Calculated properties

Compound	Symmetry	Case	Functional	Remark	Result	measured
PtZrS₂Se₂	Pm, monoclinic	-	rev-vdW-DF2	-	volume 22 Å³ per atom	-
Ga₂In₄P₃As₃	Cm, monoclinic	neutral Ga_In (site 3 of 4), 36-atom simulation cell, with respect to the elemental phases	PBEsol	-	formation energy -0.3 eV	-
VTiO₄	P4̄2₁m, tetragonal	(100) surface, 9.1 Å thin film	PBEsol	doubtful	density of states within about 0.2 eV of the Fermi level 0.231 states/eV per atom; spin polarisation near the Fermi level 97.34 %	-
TiB	Pnma	(001) surface, 4.5 Å film	r²SCAN	-	density of states within about 0.2 eV of the Fermi level 0.873 states/eV per atom	-
HfN	P63/mmc	(10-10) surface, 8.1 Å film	PBE	doubtful: it includes the strain energy of another functional's geometry	surface energy 2.2 J/m²	-
beta-GaN	-	-	r²SCAN	-	mean electronic relative permittivity 5.502	electronic permittivity = 5.35 (zinc blende, single crystal, 300 K)
ZrSiC2	P3m1	neutral C vacancy (next to 4 Zr), 32-atom cell, from the pure elements	SCAN	doubtful: it includes the strain energy of another functional's geometry	formation energy 1.7 eV	-
ordered CsGeBr₁.₅I₁.₅	Cm, monoclinic	neutral V_Br (next to 1 Ge), supercell of 30 atoms	PBEsol	doubtful	net spin moment of the cell 0.317 μB; largest spin moment on one atom 0.027 μB	-
Hf₃S₅Se	P3m1, trigonal	Te_S (site 5 of 5), sublattice concentration 1/20	HSE06@PBE	-	calculated widest gap near the Fermi level 1.242 eV; calculated gap between filled and empty levels 1.242 eV	undoped Hf3S5Se (alloy, P-3m1): band gap = 1.73 eV (300 K, optical absorption edge)
cubic SrF₂	-	(311) surface, 10.6 Å thin film	PBE	-	ionization potential 6.9 eV	SrF2 (Fm-3m): ionisation energy = 10.96 eV (printed as work function, counted from valence band top)
Au₂NiPd	P4/mmm, tetragonal	(110) surface, 4.1 Å thin film	EAM (force field)	-	surface energy 1.3 J/m²	-
SiC	R-3m	(11-20) surface, 4.6 Å film	non-SCC DFTB (tight binding)	-	surface energy 2.6 J/m²	SiC (phase not stated): mean surface energy = 2.8 J/m² (ceramic)
ordered Sc₀.₇₅Al₀.₂₅N	R3̄m, rhombohedral	(112̄0) surface, 4.7 Å thin film	PW91	-	electron affinity 3.1 eV	-
Sn₂Ag₃Au₃	Amm2, orthorhombic	Ni_Au (site 2 of 2), sublattice concentration 1/12	PBEsol	-	density of states within about 0.4 eV of the Fermi level 0.328 states/eV per atom	-
ordered In₀.₇₅Ga₀.₂₅Te₀.₅Se₀.₅	P3m1, trigonal	P_Se (next to 3 Ga), sublattice concentration 1/8	PBE+D3(BJ)	-	lattice constant a 4.108 Å; lattice constant c 16.44 Å; mean distance from the doped site to its 3 nearest neighbours 2.431 Å; change in volume per atom -2.000 %	-
ordered CdSe₀.₅Te₀.₅	P3m1, trigonal	Cl_Se, sublattice concentration 1/9	MACE-MPA-0 (machine-learned potential)	-	substitution energy -0.1 eV	-